Compound & Symmetry & Case & experiment & Theory & Remark & net magnetic moment μ [μ_B/atom] \\
\hline
Cu$_{7}$Co & Fmmm & - & - & HSE12s & - & 0.00 \\
TiNb3S8 & R3m & - & - & HSE06+D3(BJ) & - & 0.25 \\
AlFeHfMo & P4mm & - & - & mBEEF & - & 0.38 \\
1T-VS$_{2}$ & - & - & - & rVV10 & - & 0.19 \\
pyrochlore V$_{2}$Lu$_{2}$O$_{7}$ & - & pressurized to 12 GPa & V2Lu2O7 (Fd-3m): net moment = 0.176 μB/atom (at 5 K, by magnetisation measurements, on a polycrystal) & LDA+U & - & 0.18 \\
CuC$_{4}$N$_{2}$H$_{4}$Cl$_{2}$ & C2/m & - & - & HSE06+D3(BJ) & - & 0.08 \\
Br6 Ir1 Mn1 & R$\bar{3}$ & - & - & HISS & - & 0.12 \\
hexagonal Mn$_{3}$Ge & P6$_{3}$/mmc & uniaxial strain ∥ [0001]: -2.25%, transverse dimensions constant & unstrained Mn3Ge (D0_22, I4/mmm): saturation moment per atom = 0.23 μB (298 K, composition Mn3.4Ge) & GGA-PBEsol & - & 1.06 \\
V4Fe3W & Im-3m & - & - & SCAN & doubtful & 0.25 \\
CoAgCuBr$_{4}$ & I$\bar{4}$ & uniaxial strain ∥ [110]: -1.5% & - & HSE & - & 0.43 \\
FeMnSe$_{2}$ & P$\bar{4}$m2 & - & - & rVV10 & - & 0.85 \\
TlMoOCl$_{4}$ & C2 & +1.5% biaxial strain in (100), no Poisson relaxation & - & HSE & - & 0.14 \\